Calculated properties

Formula, Space group, Case, Theory, Volume [Å³/atom], expt.
tetragonal TaReC (tantalum rhenium carbide), "P4/nmm, #129", -, r2SCAN, 12.4, -
orthorhombic Ho4Ni3Zn intermetallic, "Pmm2, #25", -, r2SCAN, 20.0, -
orthorhombic TaNiB (tantalum nickel boride), "Cmcm, #63", -, r2SCAN, 11.0, -
tetragonal ZrOS, P4/nmm, -, r2SCAN, 13.8, ZrOS (P213): volume 15.40 Å³/atom (diffraction)
tetragonal Ga16Ge7CS8, "I-4, #82", -, r²SCANh, 21.1, -
rhombohedral ScNbNi2Sn2 intermetallic, "R3m, #160", -, r²SCAN+rVV10, 18.1, -
monoclinic MgScAlO4 (magnesium scandium aluminum oxide), "P21/m, #11", -, r²SCAN+rVV10, 10.7, -
Sc32CSe8S24, Fmm2, no spin, r2SCAN, 18.4, -
Mn16MoSi15O48, P1, -, r²SCAN+U, 11.6, -
Sr3Hf2O7, Cmc21, -, r2SCAN, 14.6, -
V2Rh5Si, P4/mmm, -, r2SCAN, 13.3, -
hexagonal Na6ZnO4 (sodium zinc oxide), "P63mc, #186", -, r2SCAN, 13.0, -
Ti4CN2, Cmcm, -, r2SCAN, 10.6, -
orthorhombic BiAlSe3 (bismuth aluminum selenide), "Ama2, #40", -, r²SCAN+rVV10, 29.2, -
triclinic Zr7MoO16 (zirconium molybdenum oxide), "P1, #1", -, r2SCAN, 11.3, -
trigonal BeSrSbH, "P3m1, #156", -, r²SCAN+rVV10, 18.9, -
monoclinic Sr4Ge2O, "P21/m, #11", -, r2SCAN, 30.4, -
pyrite-type tin(IV) oxide, "Pa-3, #205", -, r²SCANh, 10.9, SnO2 (P42/mnm): volume 11.91 Å³/atom (diffraction)
anti-CdI2-type dititanium monoxide, -, -, r²SCAN+D4, 12.0, -
monoclinic Cd7Mg8GeSe8S8, "Cm, #8", -, HSEsol, 25.1, -
LaPdGe2, Cmcm, -, r2SCAN, 21.2, -
rhombohedral Zr2InN (zirconium indium nitride), "R-3m, #166", -, r2SCAN, 17.5, -
tetragonal Be2Gd2GeO7, "P-421m, #113", -, r2SCAN, 11.2, volume 11.29 Å³/atom (diffraction)
Pb2V2O7, P21/c, -, r²SCAN+U, 15.0, volume 14.86 Å³/atom (diffraction)
Zn7TiTa8O28, P1, -, r2SCAN, 12.6, -
Sr3Mg8Cr(PO4)8, P-1, -, PBE0, 13.5, -
orthorhombic Na2SiAs2, "Ibam, #72", -, rev-vdW-DF2, 24.0, -
Pd3Ag4, R-3m, -, r2SCAN, 16.1, -
sarcopside Fe3(PO4)2, P21/c, -, HSE06, 11.7, "volume 11.48 Å³/atom (10 K, diffraction)"
triclinic MgMo3S4 (magnesium molybdenum sulfide), "P-1, #2", -, r²SCAN+rVV10, 17.5, -
Sc4S3, Cmcm, -, r2SCAN, 18.5, -
monoclinic manganese tungsten oxide, "P2/c, #13", -, r²SCAN+rVV10, 11.3, volume 11.53 Å³/atom (diffraction)